Computed values

Compound; Symmetry; System; measured; Functional; Result
hafnium germanate; Cmmm, #65; with -0.8% equibiaxial strain parallel to (010) in the ordered crystal's frame; -; DFT-PBEsol; "a-axis lattice constant 6.447 Å; b-axis lattice constant 6.667 Å; lattice constant c 3.019 Å"
GaAlO3; Cm, #8; Ti-on-Al substitution (6-fold site), 1 out of 6; -; DFT-PBEsol; "a-axis lattice constant 12.15 Å; b-axis lattice constant 3.014 Å; lattice constant c 5.744 Å; average distance from the dopant site to its 6 nearest neighbors 2.054 Å; relative change in volume per atom 2.129 %"
NbWAlC; P63mc; -; -; DFT (r2SCAN); "a-axis lattice constant 3.053 Å; lattice constant c 13.68 Å"
Ni3Fe; Cmmm, #65; Cu-on-Ni substitution (next to 2 Fe and 10 Ni), 4.17% Cu substitution; -; DFT-PBEsol; "a-axis lattice constant 4.929 Å; b-axis lattice constant 6.995 Å; lattice constant c 2.468 Å; average distance from the dopant site to its 12 nearest neighbors 2.483 Å; relative change in volume per atom 0.378 %"
KBiS2; R-3m; -; a = 4.129, c = 22.09 Å (293 K, diffraction); DFT (r2SCAN); "a-axis lattice constant 4.128 Å; lattice constant c 22.19 Å; D_calc 4.750 g/cc; average distance from each atom to its closest neighbor 2.939 Å; average nearest-neighbor distance around K (CN = 6) 3.194 Å"
ilmenite LN; -; -; "a = 5.212, c = 14.356 Å (powder, Powder X-ray Rietveld refinement); LiNbO3 (R3c): density = 4.7 g/cm³ (single crystal, Li-deficient)"; DFT-PBE; "a-axis lattice constant 5.242 Å; lattice constant c 14.43 Å; D_calc 4.291 g/cc; average distance from each atom to its closest neighbor 1.947 Å; average nearest-neighbor distance around Li (CN = 6) 2.223 Å"
LiSbSe2; P2_1/m, #11; -; -; DFT-PBE; "a-axis lattice constant 5.796 Å; b-axis lattice constant 5.745 Å; lattice constant c 5.949 Å; angle β between the conventional lattice vectors a and c 92.17 degrees"
IrCuAl4; I422, #97; Ni-on-Ir substitution, 1 out of 4; -; DFT-PBEsol; "a-axis lattice constant 6.013 Å; lattice constant c 4.921 Å; average distance from the dopant site to its 10 nearest neighbors 2.503 Å; relative change in volume per atom -1.653 %"
Ga2AlP2Sb; P3m1; -; -; DFT-PBE; "a-axis lattice constant 4.068 Å; lattice constant c 10.00 Å"
zinc aluminum selenide; Fd-3m, #227; -; a = 10.61 Å (spinel, high-pressure phase, made at 4.5 GPa and 400 C), density = 4.84 g/cm³ (spinel, high-pressure phase, made at 4.5 GPa and 400 C, X-ray density); DFT-PBEsol; "a-axis lattice constant 10.55 Å; D_calc 4.924 g/cc; average distance from each atom to its closest neighbor 2.475 Å; average nearest-neighbor distance around Zn (CN = 4) 2.445 Å"
1T-PtSe2; P-3m1; Br substituting for Se, under -1.5% of biaxial strain in the (0001) plane, 1 in 18; -; PBE+D3(BJ); "a-axis lattice constant 3.715 Å; lattice constant c 5.005 Å; average distance from the dopant site to its 3 nearest neighbors 2.653 Å; relative change in volume per atom 1.448 %"
2H-niobium disulphide; P6_3/mmc, #194; -; a = 3.31 Å (2H), density = 4.41 g/cm³ (hexagonal); PBE+D3(BJ); "a-axis lattice constant 3.302 Å; lattice constant c 11.89 Å; D_calc 4.643 g/cc; average distance from each atom to its closest neighbor 2.466 Å; average layer spacing d_avg 5.946 Å"
InGa2Al2Sb5; Cm, #8; -; -; DFT-PBE; "a-axis lattice constant 7.722 Å; b-axis lattice constant 4.463 Å; lattice constant c 18.43 Å"
delta-AuSn; P6_3/mmc, #194; -; a = 4.322, c = 5.523 Å (hP4), density = 11.833 g/cm³ (287.8 K, specific gravity of alloy at this composition); DFT-PBEsol; "a-axis lattice constant 4.336 Å; lattice constant c 5.538 Å; D_calc 11.63 g/cc; average distance from each atom to its closest neighbor 2.815 Å; closest atom–atom distance 2.769 Å"
CuAl4; Immm; -; -; DFT-PBEsol; "a-axis lattice constant 2.767 Å; b-axis lattice constant 3.874 Å; lattice constant c 14.04 Å"
ScInN2; I4_1/amd, #141; -; -; DFT-PBEsol; "a-axis lattice constant 4.576 Å; lattice constant c 9.064 Å"